Simulation summary

Ca-Cd-Bi compound Ca2CdBi2 (space group Cmc21, orthorhombic), (100) face, film thickness 7.1 Å | HSE03+SOC | theoretical band gap 0.16 eV
Cu3Nb2O8 (copper niobium oxide) (space group P-1, triclinic), (010) face, film thickness 9.6 Å | HSE (remark: not the ground state; doubtful) | theoretical band gap 0.50 eV; vs experiment: Cu3Nb2O8 (P-1): band gap = 2.5 eV (film, 145 nm, 295 K, UV-vis absorption edge)